Computed values

* CaMg8Cd7O16 (P-1, no. 2): r²SCANh mean atomic volume 11.1 Å³ per atom
* YNiSi3 (Cmmm, no. 65): DFT (r2SCAN) mean atomic volume 16.2 Å³ per atom; vs experiment: YNiSi3 (Amm2): volume = 16.59 Å³/atom (diffraction)
* Mg2TeSe (R3m, no. 160), H interstitial (H_i): the study of a defect (r²SCAN+rVV10, against HSE06's band edges) defect formation energy E_f (E_F at midgap, most favorable chemical potentials) 1.71 eV
* lautite (CuAsS) (Pnma, no. 62): DFT (r2SCAN) density 4.90 g cm⁻³, E_hull (compound itself excluded from the hull) -13 meV atom⁻¹, cohesive energy 3.47 eV per atom; vs experiment: CuAsS (lautite, Pna21): density = 4.9 g/cm³
* fresnoite-type Ba2VSi2O8: DFT (r2SCAN) (remark: the magnetic order is undecided) largest local moment 0.70 μ_B, μ_0M_s 0.00 T, E(lowest non-FM order) − E(FM) 0.0 meV per magnetic atom
* Mo2BC (Cmcm): DFT (r2SCAN) density 8.63 g cm⁻³, E_hull (compound itself excluded from the hull) 63 meV atom⁻¹, cohesive energy 6.55 eV per atom, total density of states (TDOS) at E_F 0.36 per eV per atom; vs experiment: density = 8.74 g/cm³ (from unit cell)
* tetragonal rutile SnO2, (110)-oriented surface: band alignment (HSE06, as a correction to r²SCAN+rVV10) HER driving force of conduction-band electrons at pH 7 from HSE06 -2.08 eV, VBM offset below the O₂/H₂O redox level at pH 7 (HSE06) 3.98 eV, minimum HSE06 band-edge margin of the lowest-energy surface for straddling the water redox potentials at neutral pH -2.08 eV
* chalcopyrite CuGaTe2 (I-42d): derived from HSE06, and from the study of doping limits (r²SCAN, against HSE06's band edges) energy difference between the n-type and p-type doping limits 1.08 eV
* ZrPd5Te (P4/mmm, no. 123): DFT (r2SCAN) formation energy per atom -0.58 eV per atom
* LiRh3Zn4 (I4/mmm), (001) surface: DFT (r2SCAN) surface energy γ 1.54 J/m2
* stannite CuZn2InS4 (I-42m, no. 121), Fe incorporated on the In sublattice (FeIn): the study of a defect (r²SCAN, against HSE06's band edges) defect formation energy E_f (E_F at midgap, most favorable chemical potentials) 0.38 eV
* Ta7Nb8C16Bi (P-1, no. 2): DFT (r2SCAN) shear modulus of elasticity 202 GPa, Young's modulus 493 GPa